First-principles data

| compound | symmetry | case | measured | functional | remark | result |
|---|---|---|---|---|---|---|
| Cd3Zn2Se3Te2 | P1 | - | - | DFT-PBEsol | - | calculated maximum gap around the Fermi energy 0.384 eV; calculated highest occupied to lowest unoccupied eigenvalue gap 0.384 eV |
| rock-salt PbSe | Fm-3m | - | band gap 0.26 eV (halite, 298 K) | DFT-HSE06 | - | calculated maximum gap around the Fermi energy 0.798 eV; calculated highest occupied to lowest unoccupied eigenvalue gap 0.798 eV |
| Pb2CdSe2Te | P-3m1 | - | - | DFT-HSE06 | - | calculated maximum gap around the Fermi energy 0.949 eV; calculated highest occupied to lowest unoccupied eigenvalue gap 0.949 eV |
| Sn5S4Se6 | P3m1 | Sb replacing Sn (site 4 of 5), 1-in-15 replacement | undoped SnS0.8Se1.2 (alloy, P-3m1): band gap 1.53 eV (300 K, piezoreflectance) | r2SCAN+rVV10 | - | calculated maximum gap around the Fermi energy 0.213 eV; calculated highest occupied to lowest unoccupied eigenvalue gap 0.000 eV |
| InGaAl2N4 | I-42m | neutral In-on-Al antisite, calculated in a cell of 40 atoms | - | vdW-DF3-opt2 | - | calculated maximum gap around the Fermi energy 1.684 eV; calculated highest occupied to lowest unoccupied eigenvalue gap 1.684 eV |
| Sn3Si11 | I-4m2 | - | - | HSE12 | - | calculated maximum gap around the Fermi energy 0.720 eV; calculated highest occupied to lowest unoccupied eigenvalue gap 0.720 eV |
| monoclinic ZnAs2 | - | Pb replacing Zn (site 2 of 2), 1-in-8 replacement | undoped ZnAs2 (monoclinic, P21/c): band gap 1.05 eV (exciton optical spectroscopy) | DFT-HSE06 | - | calculated maximum gap around the Fermi energy 0.462 eV; calculated highest occupied to lowest unoccupied eigenvalue gap 0.462 eV |
| GaNbO4 | I-4 | Mo replacing Nb, 1-in-4 replacement | - | DFT-HSE06 | - | calculated maximum gap around the Fermi energy 3.189 eV; calculated highest occupied to lowest unoccupied eigenvalue gap 2.680 eV; net spin magnetisation per cell 1 Bohr magnetons; highest spin moment of any atom 0.741 Bohr magnetons |
| MgCdZn2O4 | I-4 | Ge substituting for Cd, 1 in 5 | - | DFT-PBEsol | - | calculated maximum gap around the Fermi energy 0.701 eV; calculated highest occupied to lowest unoccupied eigenvalue gap 0.000 eV |
| Hf4S5Se3 | P3m1 | neutral Se vacancy (site 1 of 3), 36-atom cell | - | DFT (LDA) | - | calculated maximum gap around the Fermi energy 0.445 eV; calculated highest occupied to lowest unoccupied eigenvalue gap 0.000 eV |
| Ga3AlN3P | R3m | O replacing N, 1-in-12 replacement | - | DFT-r2SCAN | doubtful | calculated maximum gap around the Fermi energy 1.404 eV |
| In2Si2O7 | Fd-3m | Sb replacing Si, 1-in-8 replacement | - | DFT-HSE06 | - | calculated maximum gap around the Fermi energy 3.156 eV; calculated highest occupied to lowest unoccupied eigenvalue gap 0.000 eV |